compound  symmetry  case  functional  remark  result  experiment
layered LiCoO2  R-3m  -  PW91  -  computed smallest direct gap 1.112 eV  -
Pb₃ZrTi₂O₉  No. 25  (001)-plane biaxial strain: +2%  GGA-PBE  -  computed smallest direct gap 2.340 eV  -
AlBNP  No. 156  (0001)-plane biaxial strain: -1%  GGA-PBEsol  doubtful  mean electronic relative permittivity 7.505; long-wavelength refractive index (mean over directions) 2.740  -
rhombohedral Al4C3  R-3m  +4.5% biaxial strain in the (11-20) plane  GGA-PBEsol  -  computed smallest direct gap 1.420 eV  -
GaAlO₃  No. 8  -  GLLB-SC  -  computed smallest direct gap 5.884 eV  GaAlO3 (alloy, R-3c): band gap 6.45 eV (film, XPS energy-loss onset)
W₃MoS₈  No. 44  (010)-plane biaxial strain: -1.6%  PBE+D3(BJ)  -  lattice constant a 3.102 Å; lattice constant b 24.35 Å; lattice constant c 5.374 Å; density 7.395 g/cm³; mean distance to the nearest neighbour 2.395 Å; shortest distance from S to its first shell of neighbours 2.391 Å  -
HfZrCrN3  P3m1  -  HSE  -  computed band gap 0.00 eV  -
Pb2ZrTiO6  P4/mmm  -  MACE-MPA-0+D3(BJ) (machine-learned potential)  -  volume 13.5 Å³ per atom  -